Computed values

InGaAlAs3 [Cc] was studied in MACE-MPA-0 (machine-learned potential), where its volume equals 25 Å³/atom.
Within SG4, La3O4At [P4/mmm] is found to have a shear modulus (Hill average) of 31.38 GPa, a Young's modulus (Hill average) of 79.53 GPa, an elastic constant C11 of 147.9 GPa, an elastic constant C12 of 52.13 GPa and an elastic constant C13 of 26.08 GPa.
Cd3Sn2ZnO6 [C2] was studied in MACE-MPA-0 (machine-learned potential), where its lowest optical phonon at the zone centre (negative if imaginary) equals -74.39 cm⁻¹.
CaSnF6 [P312] was studied in GGA-PBEsol, where its static permittivity equals 6.
Within vdW-DF2, In2Ge2S7 [Fd-3m] is found to have an energy of formation of -0.2 eV/atom.
ordered Mg0.5Zn0.5O [P4/nmm] (at 4 GPa) was studied in r²SCAN, where its lattice constant a equals 2.977 Å, its lattice constant c equals 8.419 Å, its density equals 5.416 g/cm³, its mean distance to the nearest neighbour equals 2.086 Å, its shortest distance from O to its first shell of neighbours equals 2.078 Å and its longest distance from O to its first shell of neighbours equals 2.133 Å.
Within GGA-PBEsol, OsAlO4 [P21/c] is found to have a lattice constant a of 5.336 Å, a lattice constant b of 4.460 Å, a lattice constant c of 5.369 Å, a density of 7.939 g/cm³, a mean distance to the nearest neighbour of 1.907 Å and a β of the conventional cell of 113.0 °.
FeCu3C6N6 [P-31m] was studied in GGA-PBEsol, where its density of states within about 0.4 eV of the Fermi level equals 0.488 states/eV per atom, its spin polarisation near the Fermi level equals -34.00 % and its largest spin moment on one atom equals 0.486 μB.
Hf2SnGeO8 [Cmm2] was studied in PET-OMat-S (machine-learned potential), where its bulk modulus equals 197 GPa.
TiSnS4 [I-4] was studied in GGA-PBEsol, where its lowest optical phonon at the zone centre (negative if imaginary) equals 71.68 cm⁻¹.
Within SevenNet-0 (machine-learned potential), HfAu5Al [P4/mmm] (remark: doubtful: it relaxed to a cell whose proportions differ from the given one's by over 8%) is found to have an elastic constant C44 of 13.83 GPa, a Poisson's ratio (Hill average) of 0.447, a longitudinal speed of sound in a polycrystal of 2.935 km/s, a transverse speed of sound in a polycrystal of 0.907 km/s and an elastic Debye temperature of 116.1 K.
Within HSE, In5GaP4Bi2 [P3m1] is found to have a theoretical band gap of 0.0 eV.
Within r2SCAN+rVV10, TiSnS3Se [Cm] is found to have a density of states within about 0.2 eV of the Fermi level of 0.148 states/eV per atom.
Within HSE, Sn2PbSi5 [Cm] is found to have a theoretical smallest direct gap of 0.478 eV.
Sn3Si6C [Imm2] (+3% biaxial strain in the (001) plane) was studied in GGA-PBEsol (remark: without LO-TO splitting), where its top optical phonon equals 457 cm-1.
barium zincate [P3121] was studied in PET-OMat-S (machine-learned potential), where its volume equals 18 Å³/atom. When BaZnO2 (P3121) is measured, the volume is 17.00 Å³/atom (diffraction).